Simulation summary

| compound | space group | case | functional | remark | result | lab value |
|---|---|---|---|---|---|---|
| MgMnSi | P4/nmm, No. 129 | [001] axis strained uniaxially by +1.2% | DFT (LDA) | - | electronic density of states near the Fermi level (within about 0.2 eV) 0.487 states/eV per atom; spin polarization ratio near the Fermi energy -16.79 %; maximum site-projected spin moment 2.107 μB | - |
| Nb3Au | Pm-3n | - | BEEF-vdW | - | electronic density of states near the Fermi level (within about 0.2 eV) 1.515 states/eV per atom | - |
| Rh3Co4Ni | Pm, No. 6 | - | DFT-r2SCAN | - | electronic density of states near the Fermi level (within about 0.2 eV) 0.954 states/eV per atom; spin polarization ratio near the Fermi energy -51.19 %; maximum site-projected spin moment 2.106 μB | - |
| MoRh2Pt | Pmm2 | +1.5% uniaxial strain along [010] | vdW-DF-C09 | - | electronic density of states near the Fermi level (within about 0.2 eV) 1.075 states/eV per atom; average vF 3.554 10⁵ m/s; strain energy 4.050 meV per atom; uniaxial stress σ (positive in tension) 5.840 GPa | - |
| FeCo2Al | P4/mmm, No. 123 | - | DFT-PBEsol | - | electronic density of states near the Fermi level (within about 0.2 eV) 0.417 states/eV per atom; average vF 3.868 10⁵ m/s; spin polarization ratio near the Fermi energy 13.73 %; maximum site-projected spin moment 2.679 μB; spin-orbit-induced magnetic anisotropy energy (positive for an easy axis) -0.050 meV per atom; uniaxial magnetocrystalline anisotropy constant Ku (positive for easy axis) -0.719 MJ/m³ | CoFe0.5Al0.5 (Pm-3m): ordered moment = 2.68 μB (film, 10 nm, for Fe, 300 K, XMCD sum rules) |
| VRhCoIr | Pmmm, No. 47 | - | DFT (LDA) | - | electronic density of states near the Fermi level (within about 0.2 eV) 0.645 states/eV per atom; average vF 4.069 10⁵ m/s | - |
| CrMoSi3C5 | R3m, No. 160 | - | DFT-r2SCAN | - | electronic density of states near the Fermi level (within about 0.2 eV) 0.134 states/eV per atom; spin polarization ratio near the Fermi energy 16.57 %; maximum site-projected spin moment 2.251 μB | - |
| Cr2B3 | Cmcm, No. 63 | [010] axis strained uniaxially by +1% | LAK | - | electronic density of states near the Fermi level (within about 0.2 eV) 0.529 states/eV per atom | - |
| SrNi3O4 | Cmmm | - | PBEsol+U | - | electronic density of states near the Fermi level (within about 0.2 eV) 0.433 states/eV per atom; spin polarization ratio near the Fermi energy -99.99 %; maximum site-projected spin moment 1.324 μB | - |
| V5RuGe2 | P-4m2, No. 115 | - | DFT-HSE06 | - | electronic density of states near the Fermi level (within about 0.2 eV) 0.384 states/eV per atom | - |
| EuPt | Cmcm, No. 63 | - | DFT-PBEsol | doubtful: the average over energy may be far from the value at the Fermi level itself, and can even change the other way | electronic density of states near the Fermi level (within about 0.2 eV) 4.206 states/eV per atom | - |
| W2FeB2 | P4/mbm | - | DFT (LDA) | - | electronic density of states near the Fermi level (within about 0.2 eV) 0.558 states/eV per atom; spin polarization ratio near the Fermi energy -47.37 %; maximum site-projected spin moment 1.384 μB; element-resolved orbital moment for the most magnetic element 0.119 μB | - |
| Cs2AlF6 | P-3m1 | at 15 GPa | DFT-r2SCAN | - | electronic density of states near the Fermi level (within about 0.2 eV) 1.079 states/eV per atom; polycrystalline shear modulus in the Voigt-Reuss-Hill approximation 24.95 GPa; Hill-averaged Young's modulus 69.17 GPa; single-crystal elastic constant C11 128.3 GPa; single-crystal elastic constant C12 79.38 GPa; single-crystal elastic constant C13 93.83 GPa | - |
| platinum monogermanide | P6_3/mmc, No. 194 | - | optB88-vdW | - | electronic density of states near the Fermi level (within about 0.2 eV) 0.475 states/eV per atom; average vF 7.951 10⁵ m/s | - |
| Ba4Co | Fdd2, No. 43 | - | DFT-r2SCAN | - | electronic density of states near the Fermi level (within about 0.2 eV) 1.003 states/eV per atom | - |
| SrAu2Ga2 | P4/nmm | at 2 GPa | MS-PBEl | - | electronic density of states near the Fermi level (within about 0.2 eV) 0.418 states/eV per atom | - |